Calculated properties

## caesium nickel chloride in #194
MACE-MPA-0+D3(BJ) (machine-learned potential) results
average volume per atom: 27 Å3/atom
experiment: volume 25.93 Å³/atom (100 K, diffraction)

## SnZrS₄ in #10, two-dimensional crystal, layer number N = 1
r²SCAN results
ionisation energy: 6.9 eV

## silicon(IV) oxide in #4
HSE06@PBE results
computed band gap: 7.4 eV
experiment: SiO2 (amorphous): band gap 8.9 eV (approximate)

## SnCdPbTeSe₂ in #8
PET-OMat-S (machine-learned potential) results
speed of sound (shear waves, polycrystal): 1.059 km s⁻¹
ΘD (elastic): 113.6 K

## Ba₂PCl (11-20) surface in #166, 4.6 Å thick film
GGA-PBE results
computed band gap: 2.0 eV

## ScGaAl2O6 in R3, neutral O vacancy (site 2 of 2), 40-atom cell
HSE results
computed largest energy gap near the Fermi level: 4.258 eV
computed E_gap (HOMO-LUMO): 4.258 eV

## caesium triiodide (001) surface in #62, 5.0 Å thick film
PBE+D3(BJ) results
electron affinity (EA): 4.0 eV

## Ga₄Te₂SeS in #6, two-dimensional crystal, layer number N = 1
GGA-PBE results
computed Eg^dir: 1.439 eV

## CuZnS2 in P3m1, P substituting for S (next to 1 Cu and 3 Zn), under +2% of biaxial strain in the (0001) plane, 12.5% P
GGA-PBEsol results
lattice parameter along the a axis: 3.741 Å
lattice parameter c: 6.068 Å
average bond length at the dopant site (4 nearest neighbors): 2.313 Å
atomic volume change ΔΩ/Ω0: -0.319 %

## hexagonal Laves phase Mg₂Ca, Ca-site Hf, substituted fraction x = 1/12
GGA-PBEsol results
lattice parameter along the a axis: 6.142 Å
lattice parameter c: 9.892 Å
average bond length at the dopant site (16 nearest neighbors): 3.528 Å
atomic volume change ΔΩ/Ω0: -2.496 %

## B2 cobalt monoaluminide in #221
PET-OMat-S (machine-learned potential) results
average volume per atom: 12 Å3/atom

## willemite-II trisilicon tetranitride in #220, neutral native N interstitial, supercell of 28 atoms, under nitrogen-rich conditions
MACE-MPA-0 (machine-learned potential) results
energy of formation: 4.6 eV

## Cd₂BrCl₃ in #42
RPBE+D3 results
remark: doubtful: it includes the strain energy of another functional's geometry
ΔH_mix relative to CdCl₂ (P-4m2) and CdBr₂ (P-4m2): 2.563 meV per atom

## CuSrBaO₃ in #44
SevenNet-l3i5 (machine-learned potential) results
isotropic shear modulus μ (Hill approximation): 45.43 GPa
Young's modulus (Voigt–Reuss–Hill average): 116.3 GPa
Poisson's ratio νH in the Hill approximation: 0.280
polycrystalline longitudinal sound velocity: 5.105 km s⁻¹
speed of sound (shear waves, polycrystal): 2.822 km s⁻¹
ΘD (elastic): 369.0 K

## TiHfN₂ (11-20) surface in #187, 9.0 Å thick film
LDA results
nearest-neighbor distance averaged over all atoms: 2.066 Å
z_max − z_min of the slab's atomic positions: 7.573 Å
minimum atomic pair distance r_min: 1.945 Å

## Sr4PtAu3As4 in P63/mmc, neutral O interstitial, 24-atom cell
GGA-PBE results
maximum displacement of a host atom from its unrelaxed position: 0.277 Å

## wurtzite AlAs in P63mc, neutral H interstitial, 36-atom cell
HSE results
computed largest energy gap near the Fermi level: 2.059 eV
computed E_gap (HOMO-LUMO): 0.130 eV
net μ_spin per cell: 1 Bohr magnetons
highest spin moment of any atom: 0.072 Bohr magnetons
experiment: undoped AlAs (F-43m): band gap 2.16 eV

## RhMnP₄ in #10, neutral H in an interstitial position, 24-atom simulation cell
r²SCAN results
density of electronic states g(E) within roughly 0.4 eV on either side of the Fermi level: 0.201 states/eV per atom

## Cd₂MgSeTe₂ (11-20) surface in #156, 4.5 Å thick film
HSE06@PBE results
computed band gap: 3.0 eV

## AlGa₅As₆ in #156, Ga-site Pb (site 5 of 5), substituted fraction x = 1/15
r²SCAN results
substitution energy E_sub: 1.8 eV

## α-lithium iodate
HSE06@PBE results
computed largest energy gap near the Fermi level: 4.981 eV
computed E_gap (HOMO-LUMO): 4.981 eV
experiment: band gap 4.0 eV (298 K)

## CrAuS₂ in #166, neutral Cr-on-Au antisite defect, 32-atom simulation cell
WC results
net μ_spin per cell: 5 Bohr magnetons
highest spin moment of any atom: 4.117 Bohr magnetons

## CrPAs (100) surface in #12, 3.6 Å thick film
r²SCAN results
remark: doubtful
density of electronic states g(E) within roughly 0.2 eV on either side of the Fermi level: 0.762 states/eV per atom

## Fe₂CsAs₂ in #139
GGA-PBEsol results
lattice parameter along the a axis: 3.710 Å
lattice parameter c: 15.17 Å
crystallographic density Dx: 6.275 g/cm3
nearest-neighbor distance averaged over all atoms: 2.562 Å
minimum atomic pair distance r_min: 2.312 Å
experiment: a = 3.902, c = 15.14 Å (tetragonal ThCr2Si2 type, single crystal, 300 K, four-circle X-ray diffraction)

## beta-Sn-type indium monoantimonide (100) surface, 11.6 Å thick film
PBEsol+D3(BJ) results
work function φ: 4.4 eV
experiment: InSb (F-43m): work function 4.77 eV (300 K, photoelectric emission)

## SnGe₃ in #156, neutral H in an interstitial position, supercell of 36 atoms, under germanium-rich conditions
r²SCAN results
energy of formation: 1.2 eV

## Al₂NiCo (110) surface in #123, 4.0 Å thick film
r²SCAN results
nearest-neighbor distance averaged over all atoms: 2.449 Å
z_max − z_min of the slab's atomic positions: 2.121 Å
minimum atomic pair distance r_min: 2.447 Å

## MoWS₂Se₂ in #6, Se-site Cl (site 1 of 4), x_Cl = 25%
r2SCAN+D3(BJ) results
lattice parameter along the a axis: 5.541 Å
unit-cell parameter b: 3.210 Å
lattice parameter c: 12.80 Å
average bond length at the dopant site (3 nearest neighbors): 2.538 Å
atomic volume change ΔΩ/Ω0: -1.184 %

## GaScF₆ in #148
SCAN results
remark: doubtful: it includes the strain energy of another functional's geometry
formation enthalpy: -3.6 eV atom⁻¹

## CsCl-type OsZr (110) surface, 9.3 Å thick film
PET-MAD-S 1.6 (machine-learned potential) results
γ_surf: 2.6 J m-2

## BiCo₄Zr₄Sb₃ in #215
GGA-PBE results
B0: 131 GPa

## In₂Sc₆CN in #225, In-site Pb, substituted fraction x = 1/8
GGA-PBE results
substitution energy E_sub: 0.1 eV